Calculated properties

compound	space group	system	functional	remark	result	experiment
Y<sub>2</sub>CuAl<sub>3</sub>	P3m1	-	HSE06	-	volume per atom 21 Å³ per atom	-
NiTi martensite	-	+1% uniaxial strain along [100]	PBEsol	-	distance from nickel to the furthest atom in its first coordination sphere 2.911 Å; mean transverse strain ε<sub>trans</sub> -0.320 %	-
Sr2AsCl	R-3m	+2% biaxial strain in the (0001) plane	LDA	without LO-TO splitting	ω<sub>max</sub>(Γ) 161 1/cm	-
W<sub>10</sub>AgAu	C2/m	on the lattice of Ta10AgAu	PBEsol	without LO-TO splitting	ω<sub>max</sub>(Γ) 178 1/cm	-
Pt<sub>5</sub>ZnAl<sub>2</sub>	Cmmm	-	PBEsol	-	bulk modulus K 229 GPa	-
Hf<sub>2</sub>TiZr<sub>6</sub>Ag<sub>3</sub>	Cmmm	+3% biaxial strain in the (001) plane	SevenNet-l3i5 (machine-learned potential)	-	volume per atom 21 Å³ per atom	-
Sr2SSe	P4/mmm	-0.75% biaxial strain in the (110) plane	r2SCAN	-	volume per atom 29 Å³ per atom	-
BaSrLaNbO6	Cm	-	r2SCAN	-	volume per atom 16 Å³ per atom	-
PbCd2SeTe2	Cm	-0.75% uniaxial strain along [010]	r2SCAN	-	volume per atom 36 Å³ per atom	-
ordered Mg<sub>0.25</sub>Zn<sub>0.75</sub>O	P-43m	at 6 GPa	r2SCAN	-	theoretical E<sub>g</sub> (direct) 1.916 eV	Mg0.25Zn0.75O (alloy, wurtzite, P63mc): band gap = 3.8 eV (film, 300 K, optical absorption)
Ba6MgZnS8	R32	-	HISS+SOC	-	lowest q = 0 optical phonon frequency ν<sub>opt</sub> (minus sign if imaginary) 59.45 1/cm	-
K2CdSiS4	I-42m	-	BEEF-vdW	-	elastic stiffness coefficient c<sub>13</sub> 8.31 GPa; elastic stiffness coefficient c<sub>33</sub> 88.03 GPa; elastic stiffness coefficient c<sub>44</sub> 7.78 GPa; isotropic Poisson ratio (VRH) 0.281; v<sub>L</sub> (polycrystal) 3.831 km s⁻¹; transverse wave speed c<sub>T</sub> in a polycrystalline solid 2.114 km s⁻¹	-